| Crystal | Symmetry | System | Functional | Volume [Å³/atom] | experiment |
|---|---|---|---|---|---|
| alpha-ZrSi | Pnma, no. 62 | - | DFT (PBEsol) | 17.3 | volume = 17.41 Å³/atom (diffraction) |
| diamond cubic Si | Fd-3m | - | PET-OMat-S (machine-learned potential) | 20.4 | volume = 20.02 Å³/atom (298 K, diffraction) |
| ZrC | P6_3/mmc, no. 194 | - | DFT (PBEsol) | 12.7 | ZrC (Fm-3m): volume = 12.98 Å³/atom (298 K, diffraction) |
| Al2AsP | P3m1 | 3 + 3 superlattice | MACE-MPA-0 (machine-learned potential) | 22.1 | - |
| PdPtGe2 | P2_1/c, no. 14 | 2 + 2 superlattice | MACE-MPA-0 (machine-learned potential) | 16.6 | - |
| CoPt | P4/nmm | 4 + 4 superlattice | PET-OMat-S (machine-learned potential) | 13.4 | CoPt (P4/mmm): volume = 13.34 Å³/atom (diffraction) |
| ordered Hg0.5Zn0.5Se | P6_3mc, no. 186 | - | DFT (PBE) | 27.1 | - |
| AgTaO3 | R-3c, no. 167 | - | r2SCAN meta-GGA | 12.2 | AgTaO3 (R3c): volume = 12.10 Å³/atom (diffraction) |
| MgZnSn2Se4 | Pm, no. 6 | 1 + 1 superlattice | DFT (PBEsol) | 26.6 | - |
| Nb2TiVSi4 | Pmm2 | - | DFT (PBEsol) | 14.7 | - |
| Zr2S2SeTe | Cm, no. 8 | - | r²SCAN+D3(BJ) | 25.7 | - |
| ordered Sn0.75Ge0.25 | P-4m2, no. 115 | - | PET-MAD-S 1.6 (machine-learned potential) | 32.3 | - |